First-principles data

Compound & Space group & Functional & a [Å] & Unit cell dimension b [Å] & Unit-cell parameter c [Å] & Crystallographic density Dx [g/cm³] & Nearest-neighbor distance averaged over all atoms [Å] & Angle between the a and c axes of the conventional cell [°] & experiment \\
\hline
MgP4 & P21/c & r2SCAN & 5.164 & 5.094 & 7.545 & 2.509 & 2.264 & 98.75 & a = 5.144, b = 5.085, c = 7.526 Å (on the paper's own axes), density 2.56 g/cm³ (CdP4 type, powder, directly measured density) \\